γ′-AlNi3 [Pm-3m, #221] | RPBE | mean atomic volume: 11.7 Å^3/atom
Mn4Nb2O9 [P-3c1] | r²SCAN+U | mean atomic volume: 11.7 Å^3/atom [experimental value: volume = 11.74 Å³/atom (diffraction)]
Mn2Ti Laves phase | revPBE | mean atomic volume: 12.9 Å^3/atom [experimental value: volume = 13.38 Å³/atom (diffraction)]
Au3Hf [Pmmn, #59] | B3LYP | mean atomic volume: 19.0 Å^3/atom